Simulation summary

| crystal | space group | case | functional | volume [Å³/atom] | experiment |
|---|---|---|---|---|---|
| SiTe2 | I-42d | at 6 GPa | r2SCAN | 27.9 | - |
| RaSrBiSbO6 | F-43m | - | PBEsol | 15.6 | - |
| HfAu2 | I4/mmm | 6 GPa | r2SCAN | 17.7 | - |
| ScInAlN3 | P3m1 | -2.4% uniaxial strain parallel to [0001] | PBEsol | 13.2 | - |
| PbZrS3 | Pm-3m | - | HSE06 | 24.5 | PbZrS3 (Pnma): volume = 23.63 Å³/atom (diffraction) |
| HfZrTiN2 | Cm | - | MACE-MPA-0 (machine-learned potential) | 13.4 | - |
| C12Br8N4S2 | C2/m | - | r2SCAN+rVV10 | 18.1 | - |
| Ca2La2Pd2CuAg | Cm | 1.5 GPa | HSE06 | 25.2 | - |
| Sr2LuBiO6 | C2/m | (010) in-plane biaxial strain of -0.8% | r2SCAN | 14.5 | - |
| RhPt3 | Pm-3m | (001) in-plane biaxial strain of +2.4% | PBEsol | 14.9 | - |
| CdN3 | P21/c | 4 GPa | r2SCAN+D3(BJ) | 13.4 | - |
| WMo5N3 | P3m1 | - | PET-OMAD-S (machine-learned potential) | 11.7 | - |